First-principles data

WCu4 [C2/m] by optB88-vdW → mean atomic volume 13.1 Å³/atom
rock-salt InN [Fm-3m] by PBEsol → mean atomic volume 12.6 Å³/atom; vs experimental value: InN (P63mc): volume = 15.39 Å³/atom (diffraction)
tetragonal TaNi3Al2 [P4/mmm, no. 123] by LDA → mean atomic volume 12.1 Å³/atom
RhCuAl6 [Fm-3m] by HSE06 → mean atomic volume 14.7 Å³/atom